Computed values

At the HSE06 level, Y2Sc5InN8 (Cmmm) (sheared by +2.25% between the [010] and [001] axes) shows a calculated band gap of 1.45 eV.
At the r²SCAN level, MoRu (P-6m2) shows a D(E) averaged from about 0.2 eV below to about 0.2 eV above EF of 0.854 states/eV per atom and a Fermi-surface average of vF of 5.260 10⁵ m/s.
According to rev-vdW-DF2, InB5N6 (Cm) (remark: doubtful: it includes the strain energy of another functional's geometry) has a heat of formation of -0.79 eV/atom.
According to PBE, ZrScInC (P-6m2) has a D(E) averaged from about 0.2 eV below to about 0.2 eV above EF of 0.607 states/eV per atom.
At the PBEsol level, Mg2HgSeTe2 (I-4m2) (in the unit cell of Cd2HgSeTe2) shows an average distance from each atom to its closest neighbor of 2.730 angstrom and a mean distance d_avg of the 4 nearest atoms from the Mg site of 2.724 angstrom.
According to PBEsol, Ga2InN3 (P-3m1) has a C33 of 447.4 GPa, a C44 of 115.5 GPa, an isotropic Poisson ratio (VRH) of 0.257, a longitudinal acoustic velocity (polycrystalline average) of 6.873 km s⁻¹, an aggregate shear-wave velocity VS of 3.932 km s⁻¹ and a Debye temperature from elastic constants of 595.2 K.
According to Tersoff (force field), 2H-Ge ((0001) in-plane biaxial strain of -1%) has a mean atomic volume of 22.3 Å³/atom. Experiment gives unstrained Ge (Fd-3m) a volume of 22.64 Å³/atom (298 K, diffraction).
At the CHGNet 0.3.0 (machine-learned potential) level, ordered Si0.5Ge0.5 (P21/m) (remark: without LO-TO splitting) shows a highest-frequency Γ mode without LO–TO splitting of 435 1/cm. Measurements on Si0.5Ge0.5 (diamond-type random alloy, Fd-3m) find a highest zone-centre phonon of 490 cm⁻¹ (film, 300 K, Raman scattering).
At the LDA level, ZrTiSi2 (Pmc21) (-1.2% biaxial strain in the (001) plane) shows a D(E) averaged from about 0.2 eV below to about 0.2 eV above EF of 0.296 states/eV per atom.
At the PW91 level, HfO2 (P42/nmc) shows a mean atomic volume of 11.3 Å³/atom. When HfO2 (P21/c) is measured, the volume is 11.53 Å³/atom (diffraction).
According to r²SCAN, Cd2Hg3SeTe4 (Imm2) has a mean atomic volume of 34.2 Å³/atom.
At the SevenNet-0 (machine-learned potential) level, Ti2Si3C5 (P3m1) (external pressure of 20 GPa) shows a mean atomic volume of 10.6 Å³/atom.
According to PW91, Ga2Cu (P-3m1) has a D(E) averaged from about 0.2 eV below to about 0.2 eV above EF of 0.287 states/eV per atom and a Fermi-surface average of vF of 10.71 10⁵ m/s.
According to PBE+D3(BJ), NbW3S4Se4 (P3m1) has a heat of formation of -0.80 eV/atom.
According to PBEsol, ordered TiSi0.5Ge0.5 (Pmmm) has a cell parameter a of 3.627 angstrom, a b-axis lattice constant of 3.767 angstrom, a c-axis length of 4.348 angstrom, a mass density of 5.491 g/cm³, an average distance from each atom to its closest neighbor of 2.615 angstrom and a shortest Ti–X distance (X in the first shell) of 2.615 angstrom.
At the PBE level, CaCdSn2 (P4/mmm) ((001) in-plane biaxial strain of +2.4%) shows a minimum optical phonon frequency ω_min at the Γ point (imaginary modes negative) of 37.30 1/cm.
At the PBEsol level, PdNiGeSi (Pm) shows a cell parameter a of 5.466 angstrom, a b-axis lattice constant of 3.421 angstrom, a c-axis length of 5.928 angstrom, a mass density of 7.965 g/cm³, an average distance from each atom to its closest neighbor of 2.358 angstrom and a β (conventional cell) of 90.40 degrees.
According to PET-OMat-S (machine-learned potential), HgMnSSe (Cm) (remark: doubtful) has a Hill shear modulus of 12.70 GPa, a Young's modulus E in the Hill approximation of 35.03 GPa, an isotropic Poisson ratio (VRH) of 0.379, a longitudinal acoustic velocity (polycrystalline average) of 3.364 km s⁻¹, an aggregate shear-wave velocity VS of 1.483 km s⁻¹ and a Debye temperature from elastic constants of 167.5 K.
According to r2SCAN+D3(BJ), Al3PSb2 (Imm2) has an aggregate shear-wave velocity VS of 3.157 km s⁻¹ and a Debye temperature from elastic constants of 353.6 K.
According to LDA, InAlPAs (Pmm2) has a calculated band gap of 0.87 eV.
At the WC level, Ba3SrNb2O9 (P63/mmc) (external pressure of 6 GPa) shows an effective mass of electrons of 1.32 m0.
According to PBEsol, VAsBr (Cmmm) (external pressure of 1 GPa) has a mean atomic volume of 20.4 Å³/atom.
According to r²SCAN, PdGe (Pmma) (remark: doubtful) has a Fermi-surface average of vF of 6.857 10⁵ m/s.
At the PBE+D3(BJ) level, HfMoS4 (P-6m2) shows a heat of formation of -1.17 eV/atom.
At the r²SCAN level, IrCu2Al (R3m) shows a mean atomic volume of 12.8 Å³/atom.
According to optB88-vdW, Mg3Au (P63/mmc) (under biaxial strain of +1.6% in the (0001) plane, other dimensions fixed) has a D(E) averaged from about 0.2 eV below to about 0.2 eV above EF of 0.275 states/eV per atom, an elastic strain energy of 4.754 meV per atom and an average in-plane stress (σxx + σyy)/2 (tensile > 0) of 2.243 GPa.
At the GFN1-xTB (tight binding) level, SnSi3C2Ge2 (Pmm2) ((001) in-plane biaxial strain of +0.8%) shows a mean atomic volume of 17.1 Å³/atom.
According to rev-vdW-DF2, SnGe4S3Te2 (R3m) (-3% [1-100] uniaxial strain) has an elastic strain energy of 4.421 meV per atom and an axial stress under uniaxial loading (tensile positive) of -1.951 GPa.
According to GFN1-xTB (tight binding), ordered WS0.75Se1.25 (Cm) (under biaxial strain of +1.5% in the (100) plane, other dimensions fixed) has an effective mass of electrons of 0.67 m0.
According to LDA, W3NbO8 (P2/m) has a calculated band gap of 0.00 eV.
At the PET-OMat-S (machine-learned potential) level, TaZn2 (Cmmm) (-1.6% uniaxial strain along [001]) shows a mean atomic volume of 15.5 Å³/atom.
According to PBE, MgZn2HgSe4 (Pmm2) ((001) in-plane biaxial strain of -1%) has an elastic strain energy of 1.014 meV per atom and an average in-plane stress (σxx + σyy)/2 (tensile > 0) of -0.575 GPa.